Calculated properties

With GW (G₀W₀@PBE), we obtain for AlGa₂PAs₂ in P3m1, trigonal (ε_biax = +1.5% in the (112̄0) plane) a theoretical minimum direct band gap of 1.293 eV. Calculations on NaBiS2 in I41/amd with HSE06 yield a theoretical minimum direct band gap of 1.364 eV. When NaBiS2 (alloy, Fm-3m) is measured, the band gap is 1.4 eV (nanostructure, optical absorption). With HSE06@PBE, we obtain for Hf₂SrBaO₆ in Fm3̄m, cubic (ε_biax = -1% in the (111) plane) a theoretical minimum direct band gap of 5.343 eV. With r2SCAN0, we obtain for CdHgSe₂ in P3m1, trigonal (keeping the HgZnSe₂ lattice) a theoretical minimum direct band gap of 1.625 eV.